{"formula": "Rb2S2", "sg": "Immm", "xc": "DFT-HSE06", "calculated E_gap [eV]": 2.8}
{"formula": "Ti3VSn2", "sg": "P-6m2", "xc": "DFT-r2SCAN", "calculated E_gap [eV]": 0.0}
{"formula": "BiTaO4", "sg": "I41/a", "xc": "DFT-HSE06", "calculated E_gap [eV]": 4.6, "expt.": "BiTaO4 (P-1): band gap 3.06 eV (powder, UV-vis diffuse reflectance)"}
{"formula": "Na2H(BH4)", "sg": "Pc", "xc": "DFT-r2SCAN", "calculated E_gap [eV]": 4.7}
{"formula": "NaInTe2", "sg": "I4/mcm", "xc": "HSEsol", "calculated E_gap [eV]": 1.3}
{"formula": "NbRe2", "sg": "I4/mmm", "xc": "DFT-r2SCAN", "calculated E_gap [eV]": 0.0}
{"formula": "RbLiZrF6", "sg": "P4/nmm", "xc": "DFT-HSE06", "calculated E_gap [eV]": 9.0}
{"formula": "Rb2BiTaO6", "sg": "R-3m", "xc": "DFT-HSE06", "calculated E_gap [eV]": 0.7}